AlN (F-43m) (+1.12% shear strain between [110] and [001]) was studied in evGW@r2SCAN, where its theoretical smallest direct gap equals 6.728 eV. In experiments on AlN (F-43m), the smallest direct gap is 5.93 eV (film, spectroscopic ellipsometry).

Within TASK, NaCl2F (P4/mmm) is found to have a theoretical smallest direct gap of 2.611 eV.

Within LAK, RbCsH2Br4 (I422) (constrained to the CsRbH2Cl4 lattice) is found to have a theoretical smallest direct gap of 5.195 eV.

Mg4GeSe3S2 (Cm) was studied in r²SCAN, where its theoretical smallest direct gap equals 1.473 eV.

TcNaRb2O4 (I-4) was studied in HSE06, where its theoretical smallest direct gap equals 2.238 eV.

RhNaCs2I4Br2 (C2/m) (constrained to the Rb2NaRhI4Br2 lattice) was studied in HSE06, where its theoretical smallest direct gap equals 2.489 eV.

Cs3TeO4H (P-43m) was studied in HSE06, where its theoretical smallest direct gap equals 2.481 eV.

Within GGA-PBEsol, Hg4PbSe5 (Imm2) (constrained to the PbHg4S5 lattice) (remark: doubtful: a control may not isolate what it is meant to, or may not be quite as described) is found to have a theoretical smallest direct gap of 0.684 eV.

Within v2-sregTM, BiYK2Te4 (P2/m) is found to have a theoretical smallest direct gap of 1.837 eV.

Within HSE06, NbTa3K4O12 (Im-3m) is found to have a theoretical smallest direct gap of 3.373 eV.

Within GGA-PBEsol, AlInSc2N4 (P2/m) (+1.2% [100] uniaxial strain) is found to have a theoretical smallest direct gap of 1.514 eV.

Within HSE06, WO3 (Pbcm) is found to have a theoretical smallest direct gap of 2.698 eV. Experiment gives WO3 (P21/c) a smallest direct gap of 3.5 eV (direct optical gap, photoelectrochemical).

TaHfAlO6 (P4_2nm) (constrained to the ScHfTaO6 lattice) was studied in HSE06, where its theoretical smallest direct gap equals 4.396 eV.

LaCa4B3O10 (Cm) (external pressure of 7.5 GPa) was studied in RS-DDH, where its theoretical smallest direct gap equals 7.797 eV.

Within WC, SnCa2Te3 (Immm) (+1% [010] uniaxial strain) is found to have a theoretical smallest direct gap of 1.205 eV.

Within HISS, Bi4CaSrO8 (Cm) (+2.4% biaxial strain in (100), no Poisson relaxation) is found to have a theoretical smallest direct gap of 4.368 eV.

Within LDA+SOC, MgCdSnS3 (P3m1) (-0.5% biaxial strain in the (11-20) plane) is found to have a theoretical smallest direct gap of 1.027 eV.

Ba2BiSbO6 (C2/m) was studied in M06-SX, where its theoretical smallest direct gap equals 4.424 eV.

Within WC, ScGa2AlN4 (P-4m2) (-3% biaxial strain in the (110) plane, other dimensions held) is found to have a theoretical smallest direct gap of 2.707 eV.

PbB2Se4 (I422) was studied in r²SCAN, where its theoretical smallest direct gap equals 2.273 eV.

CaH2 (P4_2/mnm) was studied in TPSS, where its theoretical smallest direct gap equals 3.201 eV.

BiK2CsF6 (R3) was studied in evGW@r2SCAN, where its theoretical smallest direct gap equals 8.773 eV.

Sc2Se3 (C2/m) was studied in GGA-PBEsol, where its theoretical smallest direct gap equals 1.190 eV. In experiments on Sc2Se3 (Fddd), the band gap is 2.13 eV.

Sr2HgO2Cl2 (C2/m) (-1% biaxial strain in the (001) plane) was studied in HSE06, where its theoretical smallest direct gap equals 5.440 eV.

Within HISS, ordered Mg0.8Zn0.2Se (R3m) (external pressure of 6 GPa) is found to have a theoretical smallest direct gap of 3.877 eV.

Within GGA-PBEsol, Au4K4Se2TeS (Imm2) is found to have a theoretical smallest direct gap of 2.026 eV.

HgF2 (Pnma) (+2% [100] uniaxial strain) was studied in GLLB-SC, where its theoretical smallest direct gap equals 2.860 eV.

In2Bi2S5O (P1) was studied in AM05, where its theoretical smallest direct gap equals 1.639 eV.

MgSr2Sb2 (Cmc2_1) (-2.4% strain along the [001] axis, no transverse cell relaxation) was studied in DD-r2SCANH, where its theoretical smallest direct gap equals 1.856 eV.

In3Sc4N7 (R3m) (-4.5% strain along the [0001] axis, no transverse cell relaxation) was studied in HSE06, where its theoretical smallest direct gap equals 2.620 eV.

Sn (Cmcm) was studied in N12-SX, where its theoretical smallest direct gap equals 0.469 eV. When Sn (α, Fd-3m) is measured, the band gap is 0.0 eV (300 K).

Ga6P5As (P-4m2) was studied in SCAN, where its theoretical smallest direct gap equals 1.769 eV.